Task: estimate the DFT-PBEsol result for Lu₂GaTe in R3̄m.
Answer: (ρλ)_avg over directions 22.22 10⁻¹⁶ Ω m², basal-plane resistivity scaling figure of merit (ρ0λ) 17.34 10⁻¹⁶ Ω m², bulk resistivity × MFP, c direction 50.82 10⁻¹⁶ Ω m², Poisson's ratio (Voigt–Reuss–Hill average) 0.292, speed of sound (longitudinal, polycrystalline) 3.453 km/s and polycrystalline transverse sound velocity 1.872 km/s

Task: estimate the DFT (LDA) result for TiVCu₂Ge₄ in P4mm (remark: doubtful: it includes the strain energy of another functional's geometry).
Answer: enthalpy of formation -0.31 eV per atom

Task: estimate the DFT (r2SCAN) result for Ag₂CdSiS₄ in I4̄2m.
Answer: calculated direct band gap 1.556 eV
In the lab, Ag2CdSiS4 (Pmn21) shows a band gap of 2.56 eV (powder, diffuse reflectance).

Q: What does r²SCAN+D3(BJ) give for ordered CuZn₀.₅Cd₀.₅VO₄ in C2/m?
A: The enthalpy of formation is -1.81 eV per atom.

Q: What does DFT-PBEsol give for NiAu3Al8 in Pm-3m?
A: The bulk modulus B0 is 117 GPa.

Q: What does SG4 give for AlB2-type VB2 in P6/mmm?
A: The density of states N(E) averaged over approximately EF ± 0.2 eV is 0.397 states/eV per atom and the ⟨vF⟩ is 4.991 10⁵ m/s.

Q: What does DFT (r2SCAN) give for MgBeSi2P4 in I-4?
A: The ε(0) is 10.2.

Q: What does hybrid DFT (HSE06) give for Ba₃Ga₂O₆ in I4/mmm (on the lattice of Sr3Ga2O6)?
A: The calculated bandgap is 3.02 eV.

Task: estimate the DFT (r2SCAN) result for Ca₂Os₂Ge₂C in C2/m.
Answer: enthalpy of formation -0.50 eV per atom

Task: estimate the PET-MAD-S 1.6 (machine-learned potential) result for BaScCuSe₃ in Cmcm.
Answer: bulk modulus B0 52 GPa

Q: What does DFT (r2SCAN) give for Au2Cu2Sn in I4mm?
A: The cell length a is 3.407 Å, the lattice parameter c is 14.16 Å, the density is 12.93 g cm⁻³ and the average nearest-neighbor distance ⟨dNN⟩ is 2.671 Å.

Q: What does hybrid DFT (HSE06) give for ordered In₀.₂Ga₀.₈Sb₀.₄P₀.₆ in Cm?
A: The direction-averaged hole mass mh (harmonic mean) is 0.154 mₑ and the energy relative to the composition-weighted average of InGa₄Sb₅ and InGa₄P₅ in their Imm2 forms is 45.32 meV/atom.

Q: What does vdW-DF-cx give for nickel diselenide (NiSe₂) in P3̄m1 (+2.4% biaxial strain in the (0001) plane)?
A: The cell volume per atom is 18.6 Å³/atom.
Experimentally, unstrained NiSe2 (Pa-3) has a volume of 17.65 Å³/atom (diffraction).

Q: What does r²SCAN+D3(BJ)+SOC give for Mo₃B₂ in P4/mbm?
A: The cell volume per atom is 11.2 Å³/atom.

Q: What does DFT (r2SCAN) give for Nb2MoRu in Fm-3m?
A: The density of states N(E) averaged over approximately EF ± 0.2 eV is 0.454 states/eV per atom, the ⟨vF⟩ is 4.057 10⁵ m/s, the isotropically averaged Drude plasma energy is 4.760 eV and the (ρλ)_avg over directions is 14.04 10⁻¹⁶ Ω m².

Q: What does DFT-PBEsol give for NaTlSe₃ in Cm?
A: The calculated bandgap is 0.46 eV.

Q: What does hybrid DFT (HSE06) give for ordered Mg₀.₅Cd₀.₅GeP₂ in I4̄?
A: The calculated bandgap is 2.18 eV.

Task: estimate the hybrid DFT (HSE06) result for Al₂NiSi in P6₃/mmc (remark: doubtful: it includes the strain energy of another functional's geometry).
Answer: enthalpy of formation -0.11 eV per atom

Task: estimate the PET-MAD-S 1.6 (machine-learned potential) result for Pb₂ZnSeTe₂ in I4̄m2 (remark: without LO-TO splitting).
Answer: highest Γ-point phonon frequency 174 cm⁻¹

Task: estimate the r²SCAN+SOC result for Li₃CeBi₂ in P3̄m1.
Answer: net magnetization 0.17 μB per atom

Q: What does rVV10 give for TiSn₃S₃Se₅ in P3m1 (-0.8% uniaxial strain along [1-100])?
A: The cell length a is 3.766 Å, the lattice parameter c is 24.03 Å, the density is 5.013 g cm⁻³, the average nearest-neighbor distance ⟨dNN⟩ is 2.640 Å, the d_min(S–first shell) is 2.431 Å and the largest S–ligand distance in the first coordination shell is 2.645 Å.

Q: What does vdW-DF3-opt1 give for TiMo3Si2 in Fmm2?
A: The enthalpy of formation is -0.42 eV per atom.

Q: What does GW (G₀W₀@r²SCAN) give for Y₅InN₆ in P2/m (+2.4% biaxial strain in the (010) plane)?
A: The calculated bandgap is 1.23 eV.

Q: What does r²SCAN+D3(BJ) give for Ca₂CdWO₆ in R3?
A: The electron effective mass is 1.29 mₑ.

Task: estimate the r²SCAN+rVV10 result for NiAg₂Si in I4/mmm.
Answer: cell volume per atom 14.2 Å³/atom

Q: What does hybrid DFT (HSE06) give for LuWO4 in P2/c (at 20 GPa) (remark: doubtful: the run may have ended in a false, metastable or unconverged electronic or spin state)?
A: The calculated bandgap is 0.00 eV.

Task: estimate the MACE-MPA-0 (machine-learned potential) result for IrNi₄Zn₅ in P4/mmm (remark: without LO-TO splitting).
Answer: highest Γ-point phonon frequency 212 cm⁻¹

Q: What does rev-vdW-DF2 give for TiSnTaSe₆ in P3m1 (remark: doubtful: it includes the strain energy of another functional's geometry)?
A: The enthalpy of formation is -0.72 eV per atom.

Q: What does r²SCAN+D3(BJ) give for HfVSe2Te2 in P-3m1?
A: The enthalpy of formation is -0.83 eV per atom.

Q: What does MACE-MPA-0 (machine-learned potential) give for γ′-trinickel aluminide in Pm3̄m (remark: without LO-TO splitting)?
A: The highest Γ-point phonon frequency is 302 cm⁻¹.

Task: estimate the SCAN result for AgAuAl₂O₄ in P6̄m2 (at 2.5 GPa).
Answer: cell volume per atom 10.8 Å³/atom

Q: What does DFT-PBEsol give for ordered Sc₀.₅Al₀.₅N in R3̄m (at 4 GPa)?
A: The cell volume per atom is 9.6 Å³/atom.